First-principles data

When H₆LaMgNa in P3, trigonal is calculated with DFT (r2SCAN) (remark: the crystal is unstable), the H₂ release energy is 0.74 eV per molecule.
When Al₂O₇Sb₂Sr in R-3, rhombohedral is calculated with DFT (r2SCAN), the bulk modulus B0 is 66 GPa.
When the (211) face of CoB (cobalt monoboride) in Pnma, orthorhombic (spin polarization neglected) is calculated with DFT (r2SCAN), the work function is 5.1 eV.
We ran DFT (r2SCAN) on the Cr₅Ga (10-11) surface in P-3m1, trigonal and found that its surface energy σ is 2.1 J/m^2.
We ran r²SCAN+rVV10 on NaNbO2 in P63/mmc and found that its cell volume per atom is 11 Å³ per atom. Experiment gives it a volume of 11.01 Å³/atom (diffraction).
We ran DFT (r2SCAN) on the perovskite CaO₃Tc (100) surface and found that its surface energy σ is 1.6 J/m^2.
When Ba₂CuO₆Se in I4/mmm, tetragonal is calculated with hybrid DFT (HSE06), the total magnetic moment per atom is 0.0 μ_B/atom.
We ran DFT (r2SCAN) on the CoHf₅ (100) surface in Cmcm, orthorhombic (spin polarization neglected) and found that its surface energy σ is 2.0 J/m^2.
We ran r²SCAN+rVV10 on AlAsIn₂SSe₂ in Cm, monoclinic and found that its ΔHf is -0.7 eV/atom.
When CsNaZn3O4 in Cm is calculated with DFT (r2SCAN), the cell volume per atom is 14 Å³ per atom.
When NaCl-type lanthanum monoselenide is calculated with DFT (r2SCAN), the cell volume per atom is 29 Å³ per atom. In the lab, it shows a volume of 27.82 Å³/atom (diffraction).
We ran DFT (r2SCAN) on IrNiZr in P6₃/mmc, hexagonal and found that its total magnetic moment per atom is 0.0 μ_B/atom.